Net moment: calculated and measured

HfFe2 (Fd-3m): calculated: DFT (r2SCAN) 1.215 μB/atom; hybrid DFT (HSE06) 1.309 μB/atom; DFT (PBE) 0.997 μB/atom | measured: 1.12 μB/atom (at 4.2 K); 0.973 μB (saturation moment per atom, MgCu2 type)
EuIG (Eu3Fe5O12): calculated: hybrid DFT (HSE06) 0.65 μB/atom; DFT (PBE) 0.653 μB/atom; DFT (PBEsol) 0.65 μB/atom | measured: 0.139 μB (saturation moment per atom, garnet); 0.138 μB (saturation moment per atom, garnet, 0 K)
EuNiGe3 (I4mm): calculated: DFT (PBEsol) 1.339 μB/atom; hybrid DFT (HSE06) 1.389 μB/atom; DFT (r2SCAN) 1.351 μB/atom | measured: 1.4 μB (saturation moment per atom, BaNiSn3-type tetragonal, single crystal, in a saturating field, 1.8 K, single-crystal magnetisation)
L21 Fe2CoGa (Fm-3m): calculated: WC 1.493 μB/atom; DFT (r2SCAN) 1.798 μB/atom; DFT (PBE) 1.518 μB/atom | measured: 1.27 μB (saturation moment per atom, L2_1)
ZnCr2Se4 (Fd-3m): calculated: DFT (r2SCAN) 0.857 μB/atom; DFT (PBE) 0.857 μB/atom; hybrid DFT (HSE06) 0.857 μB/atom | measured: 0.8571 μB (saturation moment per atom, spinel, 2 K, magnetisation); 0.82 μB (saturation moment per atom, spinel, in a saturating field, 5 K, magnetometry)
Eu2SiO4 (Pnma): calculated: DFT (r2SCAN) 2 μB/atom | measured: 1.86 μB (saturation moment per atom, orthorhombic, single crystal, 0 K); 1.71 μB (saturation moment per atom, orthorhombic, powder, 0 K)
FeCr2O4 (Fd-3m): calculated: DFT (PBEsol) 0.143 μB/atom; DFT-LDA 0.143 μB/atom; DFT (PBE) 0.286 μB/atom | measured: 0.11 μB (saturation moment per atom, spinel)
EuZn2Sb2 (P-3m1): calculated: hybrid DFT (HSE06) 1.398 μB/atom; DFT (r2SCAN) 1.395 μB/atom; rMS-RPBEl 1.393 μB/atom | measured: 1.44 μB (saturation moment per atom, trigonal CaAl2Si2-type, single crystal, in a saturating field, 2 K, SQUID magnetometry); 1.318 μB (saturation moment per atom, trigonal, single crystal, in a saturating field, 1.72 K, SQUID magnetisation)